According to CAM-B3LYP, CsLu7S11 (space group No. 64) (after r2SCAN+rVV10 structural relaxation) has a calculated least direct gap of 5.66 eV.

At the TASK level, cesium silver indium chloride double perovskite (after r2SCAN+rVV10 structural relaxation) shows a calculated least direct gap of 2.32 eV.

According to PBE0, La10OSe14 (space group No. 142) has a calculated least direct gap of 3.01 eV.

Measurements on BaMgF4 (Cmc21) find an optical gap of 9.5 eV (absorption onset from transmission and excitation spectra). At the B3LYP level, barium magnesium fluoride (BaMgF4) (space group No. 36) shows a calculated least direct gap of 9.37 eV.

Experiment gives Si (Fd-3m) a smallest direct gap of 3.4 eV (298 K, at Γ). According to evGW0, diamond cubic Si (space group Fd-3m) (on the r2SCAN structure) has a calculated least direct gap of 3.46 eV.

In the lab, ZnAs2 (P21/c) shows a band gap of 0.92 eV. At the DD-RSH-CAM with spin-orbit coupling level, ZnAs2 (space group P21/c) (on the r2SCAN structure) shows a calculated least direct gap of 0.91 eV.

At the DD-RSH-CAM with spin-orbit coupling level, B9BaLiO15 (space group No. 167) (with r2SCAN cell and atomic positions) shows a calculated least direct gap of 10.35 eV.

Measurements on PbTe3Tl4 (I4/mcm) find a band gap of 0.19 eV (tetragonal, single crystal, ellipsometry / UV-vis diffuse reflectance). According to PBE0, PbTe3Tl4 (space group No. 140) has a calculated least direct gap of 0.95 eV.

When IO7Sb5 (P21/c) is measured, the optical gap is 3.3 eV (2MC, single crystal, 298 K, optical absorption edge). At the optB86b-vdW level, 2MC-IO7Sb5 shows a calculated least direct gap of 2.47 eV.

In the lab, Tl2Te3 (C2/c) shows a band gap of 0.7 eV (single crystal, conductivity and Hall effect). At the HSE06 with spin-orbit coupling level, dithallium tritelluride (Tl2Te3) (space group No. 9) (after r2SCAN+rVV10 structural relaxation) shows a calculated least direct gap of 0.99 eV.

In experiments on AgInO2 (R-3m), the smallest direct gap is 3.0 eV (3-layer polytype, powder, diffuse reflectance). According to vdW-DF3-opt2, delafossite AgInO2 (space group R-3m) has a calculated least direct gap of 1.00 eV.

When Hg3Se4Tl2 (C2/c) is measured, the optical gap is 1.57 eV (at an unstated temperature). At the r2SCAN meta-GGA level, Hg3Se4Tl2 (space group No. 15) shows a calculated least direct gap of 1.61 eV.

Experiment gives TiO2 (I41/amd) a smallest direct gap of 3.5 eV (anatase). According to RPBE, anatase (titania) has a calculated least direct gap of 2.42 eV.

According to G0W0 from HSE06, ferberite (iron(II) tungstate) (DFT+U geometry obtained with the r2SCAN functional) has a calculated least direct gap of 2.27 eV.

Measurements on Al2O3 (R-3c) find a band gap of 8.7 eV (α, single crystal). At the HSE06+D3 level, corundum (aluminum oxide) shows a calculated least direct gap of 8.43 eV.

Experimentally, MnF2 (P42/mnm) has a band gap of 9.0 eV (rutile). At the RPBE level, rutile manganese difluoride shows a calculated least direct gap of 2.59 eV.

When CsIO3 (R3m) is measured, the band gap is 4.2 eV (powder). At the PBE+D3 level, CsIO3 (space group R3m) shows a calculated least direct gap of 2.96 eV.

According to optB88-vdW, BaIn2La2Se7 (space group No. 55) has a calculated least direct gap of 0.66 eV.

In experiments on Cu2GeS3 (Cc), the band gap is 1.65 eV (powder, 295 K, quantum-efficiency edge). According to rev-vdW-DF2, monoclinic copper germanium sulfide has a calculated least direct gap of 0.14 eV.

According to BEEF-vdW, rocksalt lanthanum phosphide has a calculated least direct gap of 0.26 eV.

At the r2SCAN, corrected for spin-orbit coupling level, calcium pyrotantalate (Ca2Ta2O7) (space group No. 5) shows a calculated least direct gap of 3.82 eV.

Measurements on ZnGeP2 (I-42d) find a smallest direct gap of 2.39 eV (300 K, reflectance spectra). According to r2SCAN+D4, chalcopyrite ZnGeP2 (space group I-42d) has a calculated least direct gap of 1.60 eV.

Experimentally, TlBiS2 (R-3m) has a band gap of 0.4 eV. At the HLE17 level, TlBiS2 (space group R-3m) (on the r2SCAN+rVV10 structure) shows a calculated least direct gap of 1.08 eV.

As measured, Ba2GaTe5Y (Cmc21) has a band gap of 1.08 eV (powder, diffuse reflectance). According to mTASK, Ba2GaTe5Y (space group No. 36) (after r2SCAN+rVV10 structural relaxation) has a calculated least direct gap of 1.28 eV.

At the QSGW with the vertex level, rhombohedral CsGeBr3 (space group R3m) (on the r2SCAN+rVV10 structure) shows a calculated least direct gap of 2.41 eV.

As measured, GaP (F-43m) has a smallest direct gap of 2.9 eV (300 K). At the HSE06+D3 level, zincblende gallium(III) phosphide shows a calculated least direct gap of 3.03 eV.

According to DD-RSH-CAM with spin-orbit coupling, Ba2ZrS4 (space group I4/mmm) (on the r2SCAN+rVV10 structure) has a calculated least direct gap of 1.87 eV.

At the QSGW level, dicalcium germanide (Ca2Ge) (space group No. 62) (with r2SCAN cell and atomic positions) shows a calculated least direct gap of 1.03 eV.

According to PBE0, marcasite-type ruthenium diarsenide (space group No. 58) has a calculated least direct gap of 2.24 eV.

In the lab, LiB3O5 (Pna21) shows an optical gap of 8.0 eV (single crystal, absorption edge at 155 nm). According to CAM-B3LYP, LBO (lithium triborate) (with r2SCAN cell and atomic positions) has a calculated least direct gap of 11.61 eV.

At the HSE06 hybrid DFT level, K2Sn2S5 (space group C2/c) (on the r2SCAN+rVV10 structure) shows a calculated least direct gap of 2.62 eV.

In experiments on H3O6RbSe2 (P212121), the optical gap is 4.84 eV (single crystal, 293 K, optical absorption edge). According to PBE0, H3O6RbSe2 (space group No. 19) has a calculated least direct gap of 6.60 eV.